Task: estimate the r²SCAN result for rhombohedral AlAsInP in R3m ((11-20) biaxial strain, ε = +1.6%).
Answer: hole effective mass (harmonic mean over directions) 0.204 m_0

Task: estimate the GGA-PBEsol result for CaCuSe2 in P4/mmm.
Answer: heat of formation -0.9 eV per atom

Task: estimate the GGA-PBEsol result for MoNbSe4 in P-6m2 (at 4 GPa).
Answer: density of electronic states g(E) within roughly 0.2 eV on either side of the Fermi level 0.433 states/eV per atom

Task: estimate the GGA-PBE result for TlO4I in F-43m.
Answer: ρ 4.429 g/cm3, average nearest-neighbor distance ⟨d_NN⟩ 2.082 Å, a-axis length 8.401 Å and mean I-site bond distance (CN = 4) 1.801 Å

Task: estimate the GGA-PBEsol result for hexagonal C4SiTi6V in P-6m2 ((10-10) biaxial strain, ε = +2%).
Answer: cell length c 18.51 Å, ρ 4.688 g/cm3, average nearest-neighbor distance ⟨d_NN⟩ 2.202 Å, minimum first-shell coordination distance d_min of V 2.879 Å, distance from vanadium to the furthest atom in its first coordination sphere 3.072 Å and strain along the (10-10) plane normal -1.102 %

Task: estimate the GGA-PBEsol result for tetragonal Co3Mn in P4/mmm ((001) biaxial strain, ε = +1%).
Answer: cell volume per atom 11 Å^3/atom

Task: estimate the r²SCAN result for Ta2Si4CGe5 in P3m1 (remark: doubtful: it relaxed to a cell whose proportions differ from the given one's by over 8%).
Answer: heat of formation 0.5 eV per atom

Task: estimate the GGA-PBE result for tetragonal BiIn6Sb5 in P-4m2.
Answer: compression modulus 36 GPa

Q: What does CHGNet 0.3.0 (machine-learned potential) give for hexagonal BiNa3 in P6_3/mmc?
A: The elastic constant C11 is 12.39 GPa, the elastic constant C12 is 15.68 GPa, the elastic constant C13 is 6.86 GPa, the elastic constant C33 is 21.90 GPa and the elastic constant C44 is 2.42 GPa.

Task: estimate the GGA-PBEsol result for Sn3Ge3N8 in Pm (-3% biaxial strain in the (001) plane).
Answer: distance from germanium to the furthest atom in its first coordination sphere 1.880 Å and strain along the (001) plane normal 2.375 %

Q: What does PET-OMAD-S (machine-learned potential) give for rhombohedral Si2TaW in R-3m (remark: doubtful: it relaxed to a cell whose proportions differ from the given one's by over 8%)?
A: The lowest zone-centre optic mode frequency (negative when imaginary) is 112.4 cm^-1.

Q: What does r²SCAN give for monoclinic LaNaNbO6Sc in C2/m?
A: The minimum first-shell coordination distance d_min of Sc is 2.079 Å and the distance from scandium to the furthest atom in its first coordination sphere is 2.127 Å.

Task: estimate the GGA-PBE result for monoclinic Cd4SSe3 in Pm (remark: doubtful: it includes the strain energy of another functional's geometry).
Answer: heat of formation -0.6 eV per atom

Q: What does GGA-PBEsol give for Mn3Ni3AsP2 in P-6 (+2.4% biaxial strain in the (0001) plane)?
A: The strain along the (0001) plane normal is -2.813 %.

Task: estimate the GGA-PBE result for tetragonal AsCd2H in P4/mmm.
Answer: compression modulus 60 GPa

Task: estimate the MACE-MPA-0 (machine-learned potential) result for rhombohedral AlGaO6Y2 in R3.
Answer: cell volume per atom 11 Å^3/atom

Q: What does PW91 give for B2 RuTi in Pm-3m?
A: The heat of formation is -0.8 eV per atom.
In experiments on it, the formation enthalpy is -154 kJ/mol (by calorimetry).

Q: What does rev-vdW-DF2 give for SbI3 in P-31m?
A: The heat of formation is -0.7 eV per atom.
When SbI3 (hexagonal, R-3) is measured, the formation enthalpy is -100.4 kJ/mol (298 K).

Q: What does HSE06@PBE give for a two-dimensional crystal of Bi2GeTe4 (+1.6% in-plane uniaxial strain perpendicular to the shortest lattice vector, other dimensions fixed)?
A: The VBM depth below vacuum is 5.5 eV.

Q: What does GFN1-xTB (tight binding) give for triclinic HfN6Ti5 in P-1 ((100) biaxial strain, ε = +1.2%)?
A: The E(ε) − E(0) is 4.106 meV per atom and the average in-plane stress (σ_xx + σ_yy)/2 (tensile > 0) is 4.561 GPa.

Q: What does GGA-PBE give for hexagonal C6MoNbW4 in P-6m2?
A: The density of electronic states g(E) within roughly 0.4 eV on either side of the Fermi level is 0.266 states/eV per atom.

Q: What does DFT-LDA give for monoclinic Al2GaInO6 in Cm ((010) biaxial strain, ε = -1.5%)?
A: The cell volume per atom is 10 Å^3/atom.

Q: What does GGA-PBEsol give for Al3SbAs2 in P3m1 (remark: without LO-TO splitting)?
A: The highest phonon wavenumber at q = 0 (without LO–TO splitting) is 368 cm^-1.

Q: What does SevenNet-l3i5 (machine-learned potential) give for tetragonal O3PbZr in P4mm?
A: The cell volume per atom is 15 Å^3/atom.
Experiment gives O3PbZr (Pbam) a volume of 14.27 Å³/atom (100 K, diffraction).

Task: estimate the PW91 result for orthorhombic Co2RuSi3V3 in Imm2 ((001) biaxial strain, ε = +1.2%).
Answer: theoretical band gap 0.0 eV

Q: What does GGA-PBE give for rhombohedral InN2Sc in R-3m?
A: The theoretical lowest direct bandgap is 1.375 eV.

Q: What does GGA-PBE give for CuTlO2 in P63/mmc?
A: The cell volume per atom is 16 Å^3/atom.

Task: estimate the PBE+D3(BJ) result for zinc blende AlP in F-43m.
Answer: cell volume per atom 20 Å^3/atom

Q: What does SevenNet-0 (machine-learned potential) give for wurtzite InN in P6_3mc (remark: without LO-TO splitting)?
A: The highest phonon wavenumber at q = 0 (without LO–TO splitting) is 532 cm^-1.
In the lab, InN (F-43m) shows a highest zone-centre phonon of 457 cm⁻¹ (film, Raman scattering).

Q: What does rigid-ion Morse (force field) give for rhombohedral BaO3Ti in R3m ((0001) biaxial strain, ε = -2%) (remark: doubtful)?
A: The E(ε) − E(0) is 12.83 meV per atom and the average in-plane stress (σ_xx + σ_yy)/2 (tensile > 0) is -8.306 GPa.

Q: What does mBJ give for moganite (O2Si)?
A: The m_e* is 0.57 m_0.
When O2Si (amorphous) is measured, the electron mass is 0.5 m_e (film, tunnelling effective mass, thermally grown thin oxide, Fowler-Nordheim tunnelling).

Task: estimate the PBE+D2 result for monoclinic Mo7Ti in P2/m.
Answer: theoretical band gap 0.0 eV